Simulation summary

Calculations on CdHg4STe4 (Imm2) with PET-OMAD-S (machine-learned potential) yield a V/N of 32.5 A^3/atom.
Calculations on FeCo5Al4 (P4/mmm) (under 15 GPa) with PET-OMat-S (machine-learned potential) yield a V/N of 10.8 A^3/atom.
With r2SCAN, we obtain for Cd2OSe (I-42d) (under 8 GPa) a V/N of 19.9 A^3/atom.
With r²SCAN+D3(BJ), we obtain for As2Te5 (C2/m) (ε_biax = -1% in the (100) plane) a V/N of 31.7 A^3/atom.
With PBEsol, we obtain for Hf2FeCd (P4/mmm) a V/N of 17.7 A^3/atom.
In the lab, Li3SbO4 (P2/c) shows a volume of 9.49 Å³/atom (293 K, diffraction). Calculations on Li3SbO4 (lithium orthoantimonate) (P-43n) with MACE-MPA-0 (machine-learned potential) yield a V/N of 11.6 A^3/atom.
Calculations on Cd2Sn2ZnSe5 (R3m) with PET-MAD-S 1.6 (machine-learned potential) yield a V/N of 23.7 A^3/atom.
Experiment gives unstrained YSe (Fm-3m) a volume of 23.76 Å³/atom (diffraction). With LDA, we obtain for rock-salt yttrium monoselenide (Fm-3m) (uniaxial [001] strain of +1.6%) a V/N of 22.8 A^3/atom.
Calculations on InGaPSb (R3m) with PET-OMat-S (machine-learned potential) yield a V/N of 28.3 A^3/atom.
With HSE06, we obtain for TiNbRu2Co2 (Imm2) (ε_biax = +2.25% in the (010) plane) a V/N of 13.8 A^3/atom.
With PET-OMat-S (machine-learned potential), we obtain for AuAgPd2In2 (P3m1) (ε_biax = +3% in the (0001) plane) a V/N of 18.7 A^3/atom.
Calculations on PbSiP2 (P3m1) (ε_biax = -3% in the (0001) plane) with rev-vdW-DF2 yield a V/N of 24.8 A^3/atom.